Calculated properties

* InScO3 (space group R3c): PBE mean atomic volume 12.6 A^3/atom
* rock-salt ScN: RPBE mean atomic volume 11.8 A^3/atom; vs measured: volume 10.94 Å³/atom (diffraction)
* ordered Ta0.5Nb0.5C (space group C2): PBE mean atomic volume 12.2 A^3/atom
* CaCdSn2O6 (space group R3): PBEsol mean atomic volume 13.2 A^3/atom
* osbornite (TiN): LDA mean atomic volume 9.1 A^3/atom; vs measured: volume 9.49 Å³/atom (diffraction)
* PtSnTiSe6 (space group Cm): PBE+D3(BJ) mean atomic volume 22.1 A^3/atom
* CdMgGe2As4 (space group I-4): SCAN mean atomic volume 24.8 A^3/atom
* orthorhombic perovskite ScLaO3: PET-OMat-S+D3(BJ) (machine-learned potential) mean atomic volume 13.3 A^3/atom; vs measured: volume 13.31 Å³/atom (diffraction)